Compound  Case  Theory  ν of the strongest IR band within 770–1250 cm⁻¹ [cm⁻¹]  Integrated molar absorption coefficient of the strongest IR line from 770 to 1250 cm⁻¹ [km/mol per formula unit]  Integrated infrared intensity per unit volume over the 770–1250 cm⁻¹ region [km/mol per Å³]  Relative contribution of the most intense infrared peak in the range 770–1250 cm⁻¹ to the total intensity of the whole spectrum [%]  Highest zone-centre vibrational wavenumber excluding the longitudinal-optical (LO) shift [cm⁻¹]  expt.
orthopyroxene MgGeO3  window: 770 1250  DFT (LDA)  854  124  6.51  4  913  highest zone-centre phonon = 903 cm⁻¹ (powder, micro-Raman spectroscopy)